crystal; symmetry; method; formation energy per atom [eV atom⁻¹]; experiment
alpha-GeTe; R3m; DFT-PBEsol; -0.1; formation enthalpy = -49.6 kJ/mol, or -0.257 eV per atom (at 298 K)